Computed values

With PBEsol, we obtain for CO$_8$SiSn$_2$ (C2, no. 5) (remark: doubtful: it includes the strain energy of another functional's geometry) a heat of formation of -1.64 eV per atom.
Calculations on CHfN$_2$Zr$_2$ (C2, no. 5) (56% unlike-species pairs, C2 ordering) with PET-OMAD-S (machine-learned potential) yield a heat of formation of -1.69 eV per atom.
Calculations on cubic CsPbBr3 (Pm-3m) (-0.8% uniaxial strain along [111]) with SevenNet-l3i5 (machine-learned potential) yield a strain-induced change in total energy of 0.095 meV per atom and a longitudinal stress in uniaxial tension (+) or compression (−) of -0.087 GPa.
Calculations on ordered Mg$_{0.6}$Zn$_{0.4}$O (R-3m, no. 166) with PBEsol yield a harmonic mean of the directional hole effective masses of 1.162 m_e.
With PBE+D3(BJ), we obtain for ordered ReS1.5Se0.5 (P3m1) a heat of formation of -0.31 eV per atom.
Calculations on the Cu-Au-Al compound Cu$_2$AuAl (Fm-3m, no. 225) (P = 7.5 GPa) with PBEsol yield a volume per atom of 13.0 A^3/atom.
With PBEsol, we obtain for NbPt2Se4Te2 (C2/m) a ⟨d$_{NN}$⟩ (Nb site, 6-fold coordination) of 2.651 angstrom.
With LDA, we obtain for the Nb-Mo-Ni-Al compound Nb$_3$Mo$_3$NiAl (Pmm2, no. 25) a mass density of 8.941 g cm⁻³, a mean nearest-neighbour distance of 2.526 angstrom, a lattice constant a of 4.944 angstrom, a b-axis length of 4.968 angstrom, a c-axis lattice parameter of 4.932 angstrom and a ⟨d$_{NN}$⟩ (Ni site, 12-fold coordination) of 2.762 angstrom.
With PBE, we obtain for tantalum niobium oxide (TaNbO$_5$) (Pmn2$_1$, no. 31) a heat of formation of -2.78 eV per atom.
Calculations on Sr2ZrRuO6 (I4/m) with PBE yield a lattice constant a of 5.698 angstrom, a c-axis lattice parameter of 8.167 angstrom, a mass density of 5.805 g cm⁻³, a mean nearest-neighbour distance of 2.137 angstrom, a shortest Zr–X distance (X in the first shell) of 2.082 angstrom and a maximum distance from Zr to its first-shell neighbors of 2.086 angstrom.
Calculations on Hg$_2$S$_3$SeZn$_2$ (P3m1, no. 156) with HSE06@PBE yield a calculated smallest valence-to-conduction band gap at the same k-point of 1.166 eV.
With r2SCAN+D3(BJ)-ATM, we obtain for PTaBr8 (P2/m) a softest optical mode frequency at q = 0 (negative if unstable) of -106.2 cm^-1.
In experiments on unstrained GdN (Fm-3m), the volume is 15.62 Å³/atom (diffraction). Calculations on GdN (Fm-3m) (-3% biaxial strain in the (001) plane) with PET-OMat-S (machine-learned potential) yield a volume per atom of 14.9 A^3/atom.
With PBEsol, we obtain for niobium titanium oxide (Nb$_3$TiO$_8$) (Cmmm, no. 65) a density of electronic states g(E) within roughly 0.4 eV on either side of the Fermi level of 0.532 states/eV per atom.
With MACE-MPA-0 (machine-learned potential), we obtain for bismuth aluminum gallium oxide (Bi$_2$AlGaO$_6$) (R3, no. 146) a G$_H$ of 48.71 GPa, an aggregate Young's modulus Y (VRH) of 127.7 GPa, a second-order elastic constant C$_{11}$ of 240.0 GPa, a second-order elastic constant C$_{12}$ of 111.4 GPa, a second-order elastic constant C$_{13}$ of 37.72 GPa and a second-order elastic constant C$_{33}$ of 188.5 GPa.
With LDA, we obtain for Zr3HfO8 (P4/mmm) (at 4.5 GPa) a calculated band gap E$_g$ of 3.41 eV.
With PBE+D3(BJ), we obtain for In2B2N3P (P3m1) a mass density of 5.123 g cm⁻³, a mean nearest-neighbour distance of 2.003 angstrom, a lattice constant a of 2.700 angstrom, a c-axis lattice parameter of 16.65 angstrom and an average first-shell bond length around the In site of 2.531 angstrom.
Calculations on HfSSe (P3m1) with rev-vdW-DF2 yield a volume per atom of 23.2 A^3/atom.
With PET-MAD-S 1.6 (machine-learned potential), we obtain for Ga2AlAsSb2 (Imm2) a volume per atom of 26.9 A^3/atom.
Calculations on the Co-Pt-Ni compound CoPtNi (Imm2, no. 44) (-1% (001) biaxial strain) with PBE yield a volume per atom of 12.5 A^3/atom.
Calculations on the Tl-Al-Bi compound TlAlBi$_2$ (P4/mmm, no. 123) with SCAN (remark: doubtful) yield an average v$_F$ of 6.509 10⁵ m/s.
Measurements on O2Si (phase not stated) find a band gap of 8.8 eV (approximate value). With RPBE, we obtain for O$_2$Si (I4$_1$/amd, no. 141) a calculated band gap E$_g$ of 5.44 eV.
Calculations on AlB$_2$GaN$_4$ (P1, no. 1) (54% unlike-species pairs, P1 ordering) with PW91 yield a heat of formation of -1.02 eV per atom.
With PBEsol, we obtain for Ti3AlN (Pm-3m) (+3% uniaxial strain along [110], other dimensions held) (remark: without LO-TO splitting) a highest optical phonon frequency at Γ of 642 cm^-1.